First-principles data

* orthorhombic antiperovskite Ca3SiO (Pnma), ε_[100] = -1.5%, uniaxial: r2SCAN meta-GGA theoretical Eg 0.30 eV [experimental value: unstrained Ca3SiO (Pnma): band gap 0.87 eV (powder, diffuse reflectance)]